First-principles data

MgCdZn2Te3S (No. 8) was studied in GGA-PBEsol, where its reciprocal of the direction-averaged inverse hole effective mass equals 0.245 m_0, its G_Hill equals 18.28 GPa, its modulus of elasticity (Hill average) equals 48.65 GPa, its ω_max(Γ) of the simulation cell equals 315.3 cm-1, its ΔH_mix relative to MgCdZn2S4 (P-42m) and MgCdZn2Te4 (P-42m) equals 32.45 meV per atom and its ν (Hill average) equals 0.330. Within HSE, Mg2Cd2Zn2Te5Se (No. 5) is found to have a reciprocal of the direction-averaged inverse hole effective mass of 0.329 m_0, a G_Hill of 16.97 GPa, a modulus of elasticity (Hill average) of 44.95 GPa, an ω_max(Γ) of the simulation cell of 280.4 cm-1, a ΔH_mix relative to MgCdZnSe3 (Imm2) and MgCdZnTe3 (Imm2) of 3.932 meV per atom and a ν (Hill average) of 0.324. Mg3Zn2Se5 (C2/m) was studied in r2SCAN+D4, where its reciprocal of the direction-averaged inverse hole effective mass equals 0.439 m_0. Lu2Sc2S3O4 (No. 38) was studied in GGA-PBEsol, where its reciprocal of the direction-averaged inverse hole effective mass equals 0.740 m_0, its G_Hill equals 53.90 GPa, its modulus of elasticity (Hill average) equals 139.7 GPa, its ω_max(Γ) of the simulation cell equals 569.7 cm-1, its ΔH_mix relative to Lu4S3O4 (Amm2) and Sc4S3O4 (Amm2) equals -0.221 meV per atom and its ν (Hill average) equals 0.296. Within GGA-PBEsol, Sc6InGaN8 (No. 160) is found to have a reciprocal of the direction-averaged inverse hole effective mass of 0.626 m_0, a G_Hill of 129.1 GPa, a modulus of elasticity (Hill average) of 321.4 GPa, a c11 of 412.4 GPa and a c12 of 122.8 GPa. Within mTASK, CsRbCdZn2O4 (Cm) (remark: doubtful) is found to have a reciprocal of the direction-averaged inverse hole effective mass of 1.964 m_0. Within r²SCAN, Pb2ScNbO6 (R-3) is found to have a reciprocal of the direction-averaged inverse hole effective mass of 0.669 m_0. Within GGA-PBEsol, Be2Zn4S2Te3Se (No. 5) is found to have a reciprocal of the direction-averaged inverse hole effective mass of 0.278 m_0, a G_Hill of 31.25 GPa, a modulus of elasticity (Hill average) of 80.58 GPa, an ω_max(Γ) of the simulation cell of 493.3 cm-1, a ΔH_mix relative to BeZn2SSe2 (Imm2) and BeZn2STe2 (Imm2) of 6.890 meV per atom and a ν (Hill average) of 0.289. Cs2ScInBr6 (No. 148) was studied in DFT-LDA (remark: doubtful), where its reciprocal of the direction-averaged inverse hole effective mass equals 0.647 m_0. Ba3As2P (P-62m) was studied in GGA-PBEsol, where its reciprocal of the direction-averaged inverse hole effective mass equals 0.656 m_0, its G_Hill equals 17.78 GPa, its modulus of elasticity (Hill average) equals 46.23 GPa, its c11 equals 58.14 GPa and its c12 equals 29.88 GPa. Within LAK, TiSiC2 (No. 160) is found to have a reciprocal of the direction-averaged inverse hole effective mass of 1.401 m_0. Within r2SCAN+SOC, Cu4SiGeS4Te2 (No. 8) is found to have a reciprocal of the direction-averaged inverse hole effective mass of 0.313 m_0. KLuO2 (No. 194) was studied in DFT-LDA, where its reciprocal of the direction-averaged inverse hole effective mass equals 1.230 m_0, its G_Hill equals 62.34 GPa, its modulus of elasticity (Hill average) equals 155.9 GPa, its c11 equals 229.7 GPa and its c12 equals 64.20 GPa. Within DFT-LDA, Rb2TlSbO4 (No. 44) is found to have a reciprocal of the direction-averaged inverse hole effective mass of 0.983 m_0. Within r2SCAN+D3(BJ)-ATM, MgCdZn2Se2S2 (No. 5) is found to have a reciprocal of the direction-averaged inverse hole effective mass of 0.422 m_0 and a ΔH_mix relative to MgCdZn2Se4 (I-42m) and MgCdZn2S4 (I-42m) of 4.040 meV per atom. Within GGA-PBEsol, Be2Cd3STe4 (No. 160) is found to have a reciprocal of the direction-averaged inverse hole effective mass of 0.212 m_0. Within r2SCAN+D3(BJ), NaHClBr (No. 8) is found to have a reciprocal of the direction-averaged inverse hole effective mass of 1.763 m_0. LaBr2I (No. 166) was studied in rVV10, where its reciprocal of the direction-averaged inverse hole effective mass equals 1.124 m_0. Within HSE, KSrP (No. 216) (remark: doubtful) is found to have a reciprocal of the direction-averaged inverse hole effective mass of 1.356 m_0. LiHf2N3 (No. 164) was studied in r²SCAN, where its reciprocal of the direction-averaged inverse hole effective mass equals 0.770 m_0. Within r2SCAN+rVV10, CoC2N2S2 (No. 2) is found to have a reciprocal of the direction-averaged inverse hole effective mass of 1.270 m_0, a G_Hill of 15.89 GPa, a modulus of elasticity (Hill average) of 40.60 GPa, an ω_max(Γ) of the simulation cell of 2197 cm-1, a largest atomic spin magnetic moment of 0.968 μ_B and a ν (Hill average) of 0.278. Experimentally, CoC2N2S2 (C2/m) has an ordered moment of 3.018 μB (for Co, 1.5 K, powder neutron diffraction). Within HSE, Gd3YO4F4 (Cm) (remark: doubtful) is found to have a reciprocal of the direction-averaged inverse hole effective mass of 2.829 m_0. Within r²SCAN, RbVBr6 (No. 12) (remark: doubtful) is found to have a reciprocal of the direction-averaged inverse hole effective mass of 0.816 m_0. Cu2NiSiO4 (No. 10) was studied in HSE, where its reciprocal of the direction-averaged inverse hole effective mass equals 1.284 m_0 and its largest atomic spin magnetic moment equals 1.710 μ_B. RbLi2Sb (No. 225) was studied in AK13, where its reciprocal of the direction-averaged inverse hole effective mass equals 0.408 m_0. Li2GeS3 (No. 44) was studied in mBJ, where its reciprocal of the direction-averaged inverse hole effective mass equals 1.287 m_0. BiSbSiO5 (No. 8) was studied in GGA-PBEsol (remark: doubtful), where its reciprocal of the direction-averaged inverse hole effective mass equals 3.201 m_0. Rb2PbCd2Se4 (No. 12) was studied in r2SCAN+rVV10 (remark: doubtful), where its reciprocal of the direction-averaged inverse hole effective mass equals 1.003 m_0. Within TM, Al3In2As5 (No. 44) is found to have a reciprocal of the direction-averaged inverse hole effective mass of 0.208 m_0. Within r²SCAN, MgCd4O5 (No. 82) is found to have a reciprocal of the direction-averaged inverse hole effective mass of 0.482 m_0. MgCd3S2TeSe (No. 8) was studied in rMGGAC, where its reciprocal of the direction-averaged inverse hole effective mass equals 0.486 m_0. Within r²SCAN, Li4CaN2 (No. 141) is found to have a reciprocal of the direction-averaged inverse hole effective mass of 3.214 m_0.